ZrNb2Te6 (space group C2/m) (no spin) was studied in r²SCAN+D4, where its volume equals 28.5 Å³/atom.

AgIn3As2Te2 (space group P-4m2) was studied in hybrid DFT (HSE06), where its calculated band gap equals 0.41 eV.

Within DFT (r2SCAN), niobium diphosphide (space group C2/m) is found to have a formation energy of -0.77 eV/atom.

In3AlP4 (space group I-42m) was studied in the study of doping limits (r²SCAN, against HSE06's band edges), where its p-type doping limit above the valence-band top equals -0.15 eV and its n-type doping limit below the conduction-band bottom equals -0.502 eV.

In2TeS4 (space group I4/m) was studied in G0W0 with spin-orbit coupling, where its calculated band gap equals 2.71 eV.

Nd3TaO7 (space group C2221) was studied in DFT (r2SCAN), where its formation energy equals -3.60 eV/atom.

Within r²SCAN+rVV10, Sr3Ir (space group P-31m) is found to have a volume of 42.2 Å³/atom.

NaFe(SeO3)2 (space group Pna21) was studied in r²SCAN+U, where its shear modulus equals 26 GPa and its Young's modulus equals 66 GPa.

Within DFT (r2SCAN), Mg2AuZn (space group P21/m) is found to have a formation energy of -0.38 eV/atom.

Within DFT (r2SCAN), the (10-11) facet of YNiIn (space group P-62m) (spin-unpolarized) is found to have a surface energy of 1.34 J/m2.

AgAl3As2Se2 (space group P-4m2) was studied in hybrid DFT (HSE06), where its calculated band gap equals 2.11 eV.

Hf2Al (space group I4/mcm) was studied in DFT (r2SCAN), where its formation energy equals -0.31 eV/atom.

La9Al5Se21 (space group R3) was studied in r²SCAN+U, at the ground state's structure, where its estimated depth of Ce³⁺'s 5d level below the conduction band equals 0.15 eV.

K2CuVSe4 (space group Fddd) was studied in DFT (r2SCAN), where its volume equals 27.7 Å³/atom. As measured, it has a volume of 27.39 Å³/atom (293 K, diffraction).

Within DFT (r2SCAN), Mn2NiPtSb2 (space group I-42d) is found to have a largest atomic moment of 4.00 μB, a magnetisation of 0.86 T, a size of the spin polarisation at Fermi level of 48 % and a lead of parallel spins over the best other order of 136 meV per magnetic atom.

The (10-10) surface of VCrGeC (space group P-3m1) (no spin) was studied in DFT (PBEsol), where its work function equals 4.24 eV.